Calculated properties

MgO₂Zn (space group P3m1), +1.5% (0001) biaxial strain | MACE-MPA-0 (machine-learned potential) | average volume per atom 12.4 Å³ per atom
CoNiO₄Pd₂ (space group P2/m) | PET-OMat-S (machine-learned potential) | average volume per atom 10.9 Å³ per atom
wurtzite indium monoarsenide (space group P6₃mc), at 2 GPa | r²SCAN | average volume per atom 27.6 Å³ per atom [measured: InAs (F-43m) at ambient pressure: volume = 27.79 Å³/atom (diffraction)]
Si₄TiZr (space group Amm2) | GGA-PBE | average volume per atom 15.7 Å³ per atom
tetragonal rutile tin(IV) oxide, +1% (001) biaxial strain | rigid-ion Morse (force field) | average volume per atom 12.1 Å³ per atom [measured: unstrained SnO2 (P42/mnm): volume = 11.92 Å³/atom (diffraction)]
GeSi₇ (space group I-42m) | r²SCAN | average volume per atom 20.4 Å³ per atom
wurtzite cadmium(II) telluride | r2SCAN+D3(BJ) | average volume per atom 34.3 Å³ per atom [measured: CdTe (F-43m): volume = 34.01 Å³/atom (diffraction)]
GeO₈Ti₃ (space group Cmmm) | GGA-PBEsol | average volume per atom 10.1 Å³ per atom